PET-MAD-S 1.6+D3(BJ) (machine-learned potential) predicts that P4SeS5 in Cm has an average volume per atom of 20.6 A^3/atom.

LDA predicts that LaY₄P₅ in R3̄m has an average volume per atom of 22.4 A^3/atom.

GGA-PBE predicts that hexagonal diamond Sn in P63/mmc (-2% biaxial strain in the (11-20) plane) has an average volume per atom of 35.8 A^3/atom. Measurements on unstrained Sn (I41/amd) find a volume of 27.05 Å³/atom (diffraction).

PET-MAD-S 1.6 (machine-learned potential) gives In₂GaSb₃ in Imm2 (uniaxial strain ∥ [010]: -3%) an average volume per atom of 32.4 A^3/atom.